Simulation summary

| Compound | Symmetry | System | Theory | Result | expt. |
|---|---|---|---|---|---|
| rutile SnO₂ | P4₂/mnm, tetragonal | - | GW (G₀W₀@PBE) | calculated Eg^dir 2.508 eV | band gap = 3.8 eV (rutile, powder, UV-vis-NIR diffuse reflectance) |
| BePbSSe | P3m1 | - | LDA | formation enthalpy -0.48 eV atom⁻¹ | - |
| SnGe5Si2 | P3m1 | -1.5% uniaxial strain along [0001] | PBEsol | calculated energy gap 0.00 eV | - |
| rhombohedral YOF | - | -2.4% biaxial strain in the (0001) plane | PBEsol | out-of-plane strain ε⊥ for the (0001) orientation 2.530 % | - |